First-principles data

- SnSiC2 (P3m1), P3m1 order with 38% unlike pairs: r2SCAN+rVV10 (remark: doubtful: it includes the strain energy of another functional's geometry) energy of formation 0.3 eV/atom
- RbCuTe (P4/nmm): PBE lattice constant a 4.722 Å, lattice constant c 8.150 Å, density 5.056 g/cm³, mean distance to the nearest neighbour 3.027 Å, shortest distance from Cu to its first shell of neighbours 2.754 Å, longest distance from Cu to its first shell of neighbours 2.754 Å
- chalcopyrite cadmium germanium arsenide, biaxially strained by -0.75% in the (001) plane: r2SCAN volume 25 Å³/atom
- W3MoSe6Te2 (P3m1): HSE06 calculated band gap 1.0 eV
- Sc₂TiSiO₇ (Cm, no. 8), biaxially strained by -2.4% in the (001) plane: PBE volume 12 Å³/atom
- GaAl₅P₆ (Cm, no. 8): PBE energy of formation -0.6 eV/atom
- cubic Laves phase lanthanum dialuminide: PW91 (remark: without LO-TO splitting) top optical phonon 310 cm-1
- hcp copper: vdW-DF volume 13 Å³/atom; vs measured: Cu (Fm-3m): volume = 11.79 Å³/atom (293 K, diffraction)
- Co₂HfSi₂ (I4/mmm, no. 139): LDA lowest optical phonon at the zone centre (negative if imaginary) 146.5 cm⁻¹
- chromium triiodide, 2D sheet: PBEsol ionization energy 5.7 eV
- TiTaC (P3m1, no. 156), in the unit cell of TiMoC: PBEsol mean distance to the nearest neighbour 2.102 Å, mean distance from the Ta site to its 3 nearest neighbours 2.141 Å
- LuAgTe₂ (I4/mcm, no. 140): PBEsol density 9.502 g/cm³, mean distance to the nearest neighbour 3.116 Å, lattice constant a 7.040 Å, lattice constant c 7.589 Å, mean distance from the Ag site to its 14 nearest neighbours 3.336 Å; vs measured: LuAgTe2 (trigonal, CuScS2 type, P3m1): density = 8.06 g/cm³ (X-ray)